According to DFT (r2SCAN), Ba2TiPbO6 in P4/mmm has a calculated band gap Eg of 0.42 eV.
At the LAK level, MgO in Fm-3m shows a calculated band gap Eg of 5.95 eV. Experimentally, it has a band gap of 7.8 eV.
At the DFT (PBEsol) level, NbO2 in C2/m (+2.4% biaxial strain in the (100) plane, other dimensions held) shows a calculated band gap Eg of 0.00 eV. In the lab, unstrained NbO2 (I41/a) shows a band gap of 0.88 eV.
At the RPBE level, rutile-type CaBr2 shows a calculated band gap Eg of 4.59 eV.
According to HSE06@PBE, zincite (ZnO) has a calculated band gap Eg of 2.56 eV. In experiments on ZnO (P63mc), the band gap is 3.4 eV.
According to PBE+D3(BJ), NbWMo2S8 in Cm (+2.4% uniaxial strain along [010]) has a calculated band gap Eg of 0.00 eV.
At the PBE0@PBE level, realgar (AsS) (+1.8% shear strain between [010] and [001]) shows a calculated band gap Eg of 2.89 eV. When unstrained AsS (α-realgar, P21/c) is measured, the band gap is 2.4 eV.
At the SCAN level, In2GaAlSe6 in Cm shows a calculated band gap Eg of 0.72 eV.
According to HSE06@PBE, ordered In0.75Al0.25P in Cm has a calculated band gap Eg of 1.81 eV. Measurements on In0.75Al0.25P (alloy, P63mc) find a band gap of 2.05 eV (nanostructure, 300 K, cathodoluminescence).
At the DFT (r2SCAN) level, KSc2TaO6 in P4mm shows a calculated band gap Eg of 2.49 eV.
At the hybrid DFT (HSE06) level, Pb2Zn2SeSTe2 in P3m1 shows a calculated band gap Eg of 1.13 eV.
According to DFT (PBE), ordered ZnSe0.5Te0.5 in P3m1 (at 6 GPa) has a calculated band gap Eg of 0.73 eV. In experiments on ZnSe0.5Te0.5 (alloy, F-43m) at ambient pressure, the band gap is 2.12 eV.
According to revPBE, Sc2AlBi3 in P-6m2 has a calculated band gap Eg of 0.00 eV.
According to DFT (PBEsol), K2SnGeCl6 in P4/mmm has a calculated band gap Eg of 0.00 eV.
At the DFT (PBEsol) level, Sn2GeC5 in Pmm2 shows a calculated band gap Eg of 0.00 eV.
According to DFT (LDA), ordered Ge0.4375Si0.5625 in Pm (+2.4% biaxial strain in the (010) plane) has a calculated band gap Eg of 0.27 eV.
According to DFT (PBE), GaAl2N3 in P3m1 (+1% biaxial strain in the (0001) plane, other dimensions held) has a calculated band gap Eg of 2.69 eV. Experiment gives GaAl2N3 (alloy, P63mc) a band gap of 4.87 eV (film, optical transmittance and reflectance).
According to DFT (r2SCAN), ZnPbSSe in P3m1 (at 1.5 GPa) (remark: doubtful) has a calculated band gap Eg of 0.97 eV.
At the DFT (PBE) level, a 2D slab of In2Sb2STe5 (on the lattice of Bi2Sb2STe5) shows a calculated band gap Eg of 0.58 eV.
At the DFT (LDA) level, ordered Ge1.5Si1.5N4 in Imm2 (+2.25% biaxial strain in the (100) plane) shows a calculated band gap Eg of 1.93 eV.
According to optB88-vdW, GeTi3O8 in P2/m has a calculated band gap Eg of 1.54 eV.
At the HSEsol level, ordered Si0.1Ge0.9 in Imm2 shows a calculated band gap Eg of 0.55 eV.
At the DFT (r2SCAN) level, Sc2GaAlO6 in R3 shows a calculated band gap Eg of 5.17 eV.
At the HSE06@PBE level, CsKY2Cd2N4 in I-42m (+1.6% biaxial strain in the (001) plane) shows a calculated band gap Eg of 0.98 eV.